{"compound": "tetragonal TiWO₅", "space_group": "I4mm", "system": "fixed HfWO₅ cell", "method": "PBEsol", "remark": "doubtful", "mean electron mass [m_e]": 0.39}
{"compound": "triclinic Ga₃Al₃AsP₅", "space_group": "P1", "system": "under +1.5% shear between [100] and [001]", "method": "HSE06@PBE", "theoretical smallest direct gap [eV]": 2.233}
{"compound": "monoclinic BaO₆BrCl", "space_group": "Cc", "system": "+2.4% (010) biaxial strain, out-of-plane dimension fixed", "method": "MACE-MPA-0+D3(BJ) (machine-learned potential)", "energy relative to the unstrained cell [meV/atom]": 4.163, "mean in-plane stress, positive in tension [GPa]": 1.388}
{"compound": "tetragonal Cs₂Pb₂Cl₃Br₃", "space_group": "P4̄m2", "system": "(001) in-plane biaxial strain of +2%", "method": "PET-OMAD-S (machine-learned potential)", "energy relative to the unstrained cell [meV/atom]": 4.924, "mean in-plane stress, positive in tension [GPa]": 1.006}
{"compound": "tetragonal Li₁₂TeMoN₈", "space_group": "P4̄m2", "method": "PET-OMat-S (machine-learned potential)", "lowest optical phonon at the zone centre (negative if imaginary) [cm⁻¹]": 158.4}
{"compound": "K2La2SiC3O12", "space_group": "Pm", "system": "+1.5% biaxial strain in the (001) plane", "method": "PBEsol", "longest distance from C to its first shell of neighbours [Å]": 1.309, "strain normal to the (001) plane [%]": -1.995}
{"compound": "orthorhombic SiO₂", "space_group": "Pna2₁", "method": "PBE+D3(BJ)", "mean electron mass [m_e]": 0.53, "lab value": "SiO2 (amorphous): electron mass 0.5 m_e (film, tunnelling effective mass, thermally grown thin oxide, Fowler-Nordheim tunnelling)"}
{"compound": "orthorhombic NbWO₄", "space_group": "Cmmm", "system": "ε_[010] = +0.8%, uniaxial", "method": "PBEsol", "lattice constant a [Å]": 6.984, "lattice constant b [Å]": 7.099, "lattice constant c [Å]": 2.756, "density [g/cm³]": 8.282, "mean distance to the nearest neighbour [Å]": 1.999, "shortest distance from Nb to its first shell of neighbours [Å]": 2.041}
{"compound": "SnGeSi", "space_group": "Cm", "system": "+1.6% biaxial strain in the (001) plane", "method": "MACE-MPA-0 (machine-learned potential)", "volume [Å³/atom]": 26.2}
{"compound": "CoPt", "space_group": "P63/mmc", "method": "LDA", "density of states within about 0.2 eV of the Fermi level [states/eV per atom]": 1.019, "mean Fermi velocity [10⁵ m/s]": 3.618, "spin polarisation near the Fermi level [%]": -61.75, "largest spin moment on one atom [μB]": 1.825, "lab value": "CoPt (P4/mmm): ordered moment 1.7 μB (powder, for Co, neutron diffraction)"}
{"compound": "rhombohedral Cr₂CN", "space_group": "R3̄m", "system": "ferromagnetic order", "method": "r2SCAN", "net moment [μB/atom]": 1.13}
{"compound": "trigonal CdO", "space_group": "P3₂21", "system": "fixed HgO cell", "method": "PBE+D3(BJ)", "mean distance to the nearest neighbour [Å]": 2.340, "mean distance from the Cd site to its 2 nearest neighbours [Å]": 2.340}
{"compound": "theta-Al₂O₃", "system": "under +1.5% shear between [010] and [100]", "method": "HSE06@PBE", "theoretical band gap [eV]": 6.66, "lab value": "unstrained Al2O3 (θ, C2/m): band gap 7.4 eV"}
{"compound": "chalcopyrite CuInS₂", "space_group": "I4̄2d", "system": "(100) in-plane biaxial strain of -3%", "method": "PBE", "energy relative to the unstrained cell [meV/atom]": 9.235, "mean in-plane stress, positive in tension [GPa]": -2.223}
{"compound": "TiMoRuCo", "space_group": "Pmmm", "method": "PBEsol", "density of states within about 0.2 eV of the Fermi level [states/eV per atom]": 1.234, "mean Fermi velocity [10⁵ m/s]": 3.702}
{"compound": "cubic Ca₃BiCl₃", "space_group": "Pm3̄m", "method": "r2SCAN", "mean electron mass [m_e]": 0.47}
{"compound": "trigonal Al₅GaN₆", "space_group": "P31m", "system": "ε_[0001] = -3%, uniaxial", "method": "LDA", "volume [Å³/atom]": 10.1}
{"compound": "SnMoSe₃Te", "system": "two-dimensional (2D) nanosheet", "method": "PBEsol", "theoretical band gap [eV]": 0.00}
{"compound": "cubic In₄SbAs₃", "space_group": "P4̄3m", "system": "+3% (001) biaxial strain, out-of-plane dimension fixed", "method": "PBEsol", "energy relative to the unstrained cell [meV/atom]": 16.15, "mean in-plane stress, positive in tension [GPa]": 3.025}
{"compound": "Co4GeSi3", "space_group": "P21", "system": "on the lattice of Pt4GeSi3", "method": "SCAN", "density of states within about 0.4 eV of the Fermi level [states/eV per atom]": 0.850}
{"compound": "monoclinic AgCuO₂", "space_group": "C2/m", "system": "(001) in-plane biaxial strain of -1%", "method": "PET-OMAD-S (machine-learned potential)", "energy relative to the unstrained cell [meV/atom]": 1.047, "mean in-plane stress, positive in tension [GPa]": -1.347}
{"compound": "triclinic SnC₈Si", "space_group": "P1", "system": "ordered, space group P1, 60% unlike pairs", "method": "PBE", "remark": "doubtful: it includes the strain energy of another functional's geometry", "energy of formation [eV/atom]": 0.84}
{"compound": "WC-type MoN", "space_group": "P6̄m2", "system": "ε_[11̄00] = +2%, uniaxial", "method": "PBEsol", "lattice constant a [Å]": 2.886, "lattice constant c [Å]": 2.813, "density [g/cm³]": 9.106, "mean distance to the nearest neighbour [Å]": 2.167, "shortest distance from Mo to its first shell of neighbours [Å]": 2.167, "longest distance from Mo to its first shell of neighbours [Å]": 2.185, "lab value": "unstrained MoN (Bh, P-6m2): a = 2.87, c = 2.81 Å; unstrained MoN (hexagonal): density 9.18 g/cm³ (theoretical density)"}
{"compound": "In5P3As2", "space_group": "R3m", "method": "LDA", "energy of formation [eV/atom]": -0.20}